PBEsol gives pyrochlore calcium pyrotantalate (-4.5% uniaxial strain along [111]) a volume of 12 Å³ per atom. As measured, unstrained Ca2Ta2O7 (Fd-3m) has a volume of 12.67 Å³/atom (diffraction).
r2SCAN+rVV10 predicts that NiWO4 (space group P2/c) (remark: not the ground state) has a volume of 10 Å³ per atom. When NiWO4 (P2/c) is measured, the volume is 10.65 Å³/atom (diffraction).
OFR2 predicts that PtCu (space group P4mm) has a volume of 13 Å³ per atom.
r2SCAN+rVV10 gives NaAl2S3I (space group Cm) a volume of 26 Å³ per atom.
LDA predicts that Mo4Pt (space group R-3m) has a volume of 15 Å³ per atom.
LAK predicts that LaNiGa3 (space group I4mm) has a volume of 20 Å³ per atom.
r2SCAN+rVV10 predicts that Ca2MgN2 (space group C2/m) has a volume of 17 Å³ per atom.
r2SCAN+D3(BJ) gives In4Se5S (space group Cm) a volume of 25 Å³ per atom.
r2SCAN predicts that SrAgPt2Sn (space group I-4m2) has a volume of 22 Å³ per atom.
Stillinger-Weber (force field) gives Cd4SSe2Te (space group P-4m2) a volume of 28 Å³ per atom.
PBEsol gives SnPbYI7 (space group Cm) a volume of 40 Å³ per atom.
r2SCAN+rVV10 predicts that bct silicon (space group I4/mmm) has a volume of 21 Å³ per atom. In the lab, Si (Fd-3m) shows a volume of 20.02 Å³/atom (298 K, diffraction).